Calculated properties

According to HSEsol, cubic Hf3N4 (space group I-43d) has an elastic tensor component C33 of 476 GPa, an elastic tensor component C44 of 144 GPa and an elastic tensor component C66 of 144 GPa.
According to vdW-DF2, YbTe (space group Fm-3m) has a V/N of 34 Å^3/atom. As measured, YbTe (Fm-3m) has a volume of 32.31 Å³/atom (diffraction).
At the revTPSS level, CrCs2O4 (space group Pnma) shows a V/N of 22 Å^3/atom. Measurements on it find a volume of 20.71 Å³/atom (diffraction).
According to HSEsol, N6H24Sb4S3O12F12 (space group P3) has a lattice parameter a of 17.096 Å and a c of 7.440 Å. Experimentally, it has a = 17.104, c = 7.543 Å (trigonal, single crystal, 298 K, X-ray diffraction).
According to vdW-DF3-opt2, tetragonal Mn2B has a ΔHf of -0.4 eV per atom. When it is measured, the formation enthalpy is -91.6 kJ/mol (tetragonal, 298 K).
According to optB88-vdW, LiNiPO4 (space group Pnma) has a V/N of 10 Å^3/atom. Experimentally, it has a volume of 9.81 Å³/atom (diffraction).
According to LDA, YCd4O10B3 (space group Cm) has a lattice parameter a of 7.802 Å, a b of 15.468 Å, a c of 3.441 Å and a crystallographic angle β of 99.71 °.
At the LDA level, LuNi (space group Pnma) shows a V/N of 17 Å^3/atom.